Simulation summary

Calculations on ordered AlP0.4As0.2Sb0.4 (space group I-4m2, no. 119) with mTASK yield a theoretical energy band gap of 1.88 eV.
With DFT (PBEsol), we obtain for LaYAg3Zn (space group Cm) an atomic volume of 21.6 Å^3/atom.
Calculations on Fe7Ni3 (space group C2/m, no. 12) with BEEF-vdW (remark: doubtful: it includes the strain energy of another functional's geometry) yield a formation energy of 0.06 eV/atom.
With HSE06 hybrid DFT, we obtain for CuAu-ordered CuInS2 (space group P-4m2, no. 115) (under biaxial strain of -0.8% in the (001) plane) a relative change in the (001) interplanar spacing of 1.124 %.
Calculations on Fr3CuAg2Bi2 (space group P-1, no. 2) (P-1-type order, 67% pairs of dissimilar atoms) with DFT (PBEsol) yield an atomic volume of 37.5 Å^3/atom.
Calculations on Rh5Pt (space group P-62m, no. 189) (fixed Pd5Pt cell) with r2SCAN+SOC yield a DOS near E_F (about ±0.2 eV) of 1.897 states/eV per atom.
With HSE06 hybrid DFT, we obtain for TiTlBr6 (space group R-3) (remark: doubtful: it includes the strain energy of another functional's geometry) a formation energy of -1.02 eV/atom.
With DFT (PBEsol), we obtain for Pt2PbGa2 (space group P63/mmc, no. 194) an atomic volume of 19.1 Å^3/atom.
Calculations on wolframite-type MnMoO4 (space group P2/c, no. 13) with PBEsol+DMFT (remark: not the ground state) yield a theoretical energy band gap of 2.08 eV.
Calculations on Ni3In2Se2 shandite (under biaxial strain of +1% in the (0001) plane) with r2SCAN meta-GGA yield a unit-cell parameter a of 5.477 Å, a c-axis length of 14.05 Å, a mass density of 7.693 g cm⁻³, a ⟨d_NN⟩ of 2.414 Å, a min. Ni–1NN distance of 2.266 Å and a maximum distance from Ni to its first-shell neighbors of 2.266 Å. When unstrained Ni3In2Se2 (R-3m) is measured, a = 5.416, c = 14.202 Å (powder X-ray diffraction).
Calculations on CaPb2Nb3O9 (space group P-3m1, no. 164) with vdW-DF-C09 yield a DOS near E_F (about ±0.4 eV) of 0.346 states/eV per atom.
With HSE06+D3, we obtain for C4O2Se4 (space group P21/c, no. 14) (under biaxial strain of +1.5% in the (010) plane) a theoretical smallest direct gap of 3.573 eV, a hole eff. mass (directional harmonic avg.) of 4.000 m0, an energy difference ΔE with respect to the unstrained lattice of 0.551 meV per atom and an average of the two in-plane principal stresses (tension taken as positive) of 0.354 GPa.
With r2SCAN meta-GGA, we obtain for RbLiMoO4 (space group P31c, no. 159) (under biaxial strain of -0.5% in the (0001) plane) (remark: doubtful) an electron effective mass m* of 4.29 m0.
Calculations on Ba2CaN2 (space group I4/mmm, no. 139) with DFT (PBEsol) (remark: without LO-TO splitting) yield a highest Γ-point phonon frequency of 405 1/cm.
Calculations on In7GaP5Sb3 (space group R3m) with HSEsol yield an atomic volume of 27.4 Å^3/atom.
With HISS, we obtain for Sc4SbS2 (space group Cmcm) (-4.5% biaxial strain in the (001) plane) a DOS near E_F (about ±0.4 eV) of 0.371 states/eV per atom, an energy difference ΔE with respect to the unstrained lattice of 41.69 meV per atom and an average of the two in-plane principal stresses (tension taken as positive) of -7.489 GPa.